DFT results

CaLu2SbN in P4/mmm, #123 was studied in HSE, where its calculated bandgap energy equals 0.0 eV.

Ga4BiAs3 in P-43m, #215 was studied in GGA-PBEsol, where its calculated bandgap energy equals 0.0 eV.

Within SCAN0, InGa2P2As in I-4m2, #119 (+2.4% (001) biaxial strain) is found to have a calculated bandgap energy of 2.0 eV.

Within LDA, TiZrTaSe6 in P3m1 is found to have a calculated bandgap energy of 0.0 eV.

CsRbCaCl4 in I4mm (-2.4% biaxial strain in the (001) plane) was studied in HSE, where its calculated bandgap energy equals 6.4 eV.

Within HSE, Cd4SSe2Te in P4/mmm, #123 is found to have a calculated bandgap energy of 0.0 eV.

Cu3AsTe4 in I-42m (-1% uniaxial strain along [100]) was studied in HISS, where its calculated bandgap energy equals 0.0 eV.

In experiments on La4Ti3O12 (R-3), the optical gap is 3.9 eV (at an unstated temperature, from a diffuse-reflectance Tauc plot, on a powder). La4Ti3O12 in R-3, #148 (-1.2% (11-20) biaxial strain) was studied in AM05+U, where its calculated bandgap energy equals 3.2 eV.